{"compound": "Zr2PtS4Se2", "space_group": "P3m1, no. 156", "method": "rVV10", "remark": "without LO-TO splitting", "maximum zone-center phonon frequency (no LO-TO splitting) [cm⁻¹]": 321}
{"compound": "CdZn2SeTeS", "space_group": "Cm", "method": "hybrid DFT (HSE06)", "remark": "without LO-TO splitting", "maximum zone-center phonon frequency (no LO-TO splitting) [cm⁻¹]": 295}
{"compound": "HfZrO4", "space_group": "P-4m2", "system": "+3% shear strain between [001] and [110]", "method": "DFT (PBEsol)", "remark": "without LO-TO splitting", "maximum zone-center phonon frequency (no LO-TO splitting) [cm⁻¹]": 657}
{"compound": "Ba2Lu2O5", "space_group": "P4/mmm, no. 123", "system": "at 4 GPa", "method": "DFT (r2SCAN)", "remark": "without LO-TO splitting", "maximum zone-center phonon frequency (no LO-TO splitting) [cm⁻¹]": 755}
{"compound": "BeTe", "space_group": "P42/mnm", "system": "+1% uniaxial strain along [110]", "method": "DFT (PBEsol)", "remark": "without LO-TO splitting", "maximum zone-center phonon frequency (no LO-TO splitting) [cm⁻¹]": 509, "observed": "BeTe (F-43m): highest zone-centre phonon = 461 cm⁻¹ (film, Raman scattering)"}
{"compound": "Cd2ZnS2Te", "space_group": "I-4m2", "method": "DFT (r2SCAN)", "remark": "without LO-TO splitting", "maximum zone-center phonon frequency (no LO-TO splitting) [cm⁻¹]": 280}
{"compound": "Li2TlPO4", "space_group": "I-42m", "system": "-1.5% uniaxial strain along [100]", "method": "hybrid DFT (HSE06)", "remark": "without LO-TO splitting", "maximum zone-center phonon frequency (no LO-TO splitting) [cm⁻¹]": 1001}
{"compound": "LiZrSe2", "space_group": "P-3m1, no. 164", "system": "+0.75% uniaxial strain along [0001]", "method": "hybrid DFT (HSE06)", "remark": "without LO-TO splitting", "maximum zone-center phonon frequency (no LO-TO splitting) [cm⁻¹]": 317}
{"compound": "KSrBi", "space_group": "F-43m, no. 216", "method": "DFT (PBEsol)", "remark": "without LO-TO splitting", "maximum zone-center phonon frequency (no LO-TO splitting) [cm⁻¹]": 124}
{"compound": "GePb2Si2C4Sn", "space_group": "P1, no. 1", "system": "+1% uniaxial strain along [001]", "method": "DFT (r2SCAN)", "remark": "without LO-TO splitting", "maximum zone-center phonon frequency (no LO-TO splitting) [cm⁻¹]": 725}
{"compound": "LaGaSe2", "space_group": "R-3m, no. 166", "method": "PET-OMat-S (machine-learned potential)", "remark": "without LO-TO splitting", "maximum zone-center phonon frequency (no LO-TO splitting) [cm⁻¹]": 151}
{"compound": "CsSrH2F", "space_group": "P4/mmm", "system": "+1% biaxial strain in the (001) plane", "method": "DFT (r2SCAN)", "remark": "without LO-TO splitting", "maximum zone-center phonon frequency (no LO-TO splitting) [cm⁻¹]": 1004}
{"compound": "AgGa2PTe2", "space_group": "I-4m2, no. 119", "method": "DFT-LDA", "remark": "without LO-TO splitting", "maximum zone-center phonon frequency (no LO-TO splitting) [cm⁻¹]": 330}
{"compound": "Ti2TaNbC4", "space_group": "P4mm", "method": "PET-MAD-S 1.6 (machine-learned potential)", "remark": "without LO-TO splitting", "maximum zone-center phonon frequency (no LO-TO splitting) [cm⁻¹]": 632}
{"compound": "ordered HgBr1.5I0.5", "space_group": "Cm, no. 8", "system": "at 1 GPa", "method": "r2SCAN+D3(BJ)", "remark": "without LO-TO splitting", "maximum zone-center phonon frequency (no LO-TO splitting) [cm⁻¹]": 229}
{"compound": "NS2O", "space_group": "P-1, no. 2", "system": "at 4 GPa", "method": "r2SCAN+D3(BJ)", "remark": "without LO-TO splitting", "maximum zone-center phonon frequency (no LO-TO splitting) [cm⁻¹]": 1192}
{"compound": "InAl2P3", "space_group": "Immm", "method": "DFT-LDA", "remark": "without LO-TO splitting", "maximum zone-center phonon frequency (no LO-TO splitting) [cm⁻¹]": 330}
{"compound": "Ti6In2C", "space_group": "P4/mmm, no. 123", "method": "DFT (PBEsol)", "remark": "without LO-TO splitting", "maximum zone-center phonon frequency (no LO-TO splitting) [cm⁻¹]": 655}
{"compound": "CGe2Si5", "space_group": "P3m1, no. 156", "system": "+1.5% shear strain between [11-20] and [1-100]", "method": "MACE-MPA-0 (machine-learned potential)", "remark": "without LO-TO splitting", "maximum zone-center phonon frequency (no LO-TO splitting) [cm⁻¹]": 474}
{"compound": "CSi3", "space_group": "P-6m2", "system": "+1.5% biaxial strain in the (0001) plane", "method": "MEAM (force field)", "remark": "without LO-TO splitting", "maximum zone-center phonon frequency (no LO-TO splitting) [cm⁻¹]": 828}
{"compound": "MnAu5", "space_group": "P-62m", "system": "at 6 GPa", "method": "MACE-MPA-0 (machine-learned potential)", "remark": "without LO-TO splitting", "maximum zone-center phonon frequency (no LO-TO splitting) [cm⁻¹]": 163}
{"compound": "RuRhInSn", "space_group": "F-43m, no. 216", "method": "rev-vdW-DF2", "remark": "without LO-TO splitting", "maximum zone-center phonon frequency (no LO-TO splitting) [cm⁻¹]": 175}
{"compound": "MgZrCo", "space_group": "Cmcm, no. 63", "method": "DFT (PBEsol)", "remark": "without LO-TO splitting", "maximum zone-center phonon frequency (no LO-TO splitting) [cm⁻¹]": 279}
{"compound": "Li2BaP2", "space_group": "I4/mmm, no. 139", "method": "DFT (PBEsol)", "remark": "without LO-TO splitting", "maximum zone-center phonon frequency (no LO-TO splitting) [cm⁻¹]": 396}
{"compound": "Cu2SnTe3", "space_group": "Imm2, no. 44", "method": "DFT (PBEsol)", "remark": "without LO-TO splitting", "maximum zone-center phonon frequency (no LO-TO splitting) [cm⁻¹]": 184}
{"compound": "Mg2WPt3", "space_group": "P4/mmm", "method": "DFT (PBEsol)", "remark": "without LO-TO splitting", "maximum zone-center phonon frequency (no LO-TO splitting) [cm⁻¹]": 302}
{"compound": "Pb2Sn2HgS5", "space_group": "Cm", "system": "-0.75% biaxial strain in the (010) plane", "method": "MACE-MPA-0 (machine-learned potential)", "remark": "without LO-TO splitting", "maximum zone-center phonon frequency (no LO-TO splitting) [cm⁻¹]": 342}
{"compound": "Be2ZnHgS4", "space_group": "P-42m, no. 111", "system": "+0.5% biaxial strain in the (001) plane", "method": "hybrid DFT (HSE06)", "remark": "without LO-TO splitting", "maximum zone-center phonon frequency (no LO-TO splitting) [cm⁻¹]": 542}
{"compound": "SiC", "space_group": "Imm2", "method": "DFT (PBEsol)", "remark": "without LO-TO splitting", "maximum zone-center phonon frequency (no LO-TO splitting) [cm⁻¹]": 910, "observed": "SiC (3-layer polytype, F-43m): highest zone-centre phonon = 795 cm⁻¹ (Raman)"}
{"compound": "CsRbGaInO4", "space_group": "P2/m, no. 10", "method": "DFT (r2SCAN)", "remark": "without LO-TO splitting", "maximum zone-center phonon frequency (no LO-TO splitting) [cm⁻¹]": 524}
{"compound": "YAgAs", "space_group": "P6_3/mmc, no. 194", "method": "hybrid DFT (HSE06)", "remark": "without LO-TO splitting", "maximum zone-center phonon frequency (no LO-TO splitting) [cm⁻¹]": 203}
{"compound": "GaCl", "space_group": "Cmcm, no. 63", "system": "-0.8% uniaxial strain along [001]", "method": "r2SCAN+D3(BJ)", "remark": "doubtful: it relaxed to a cell whose proportions differ from the given one's by over 8%; without LO-TO splitting", "maximum zone-center phonon frequency (no LO-TO splitting) [cm⁻¹]": 339}